Rb3GePSe7 (P-1): theory against experiment

Volume
- calculated, r2SCAN+rVV10: 31.57 Å³/atom
- measured: 32.03 Å³/atom (293 K, diffraction)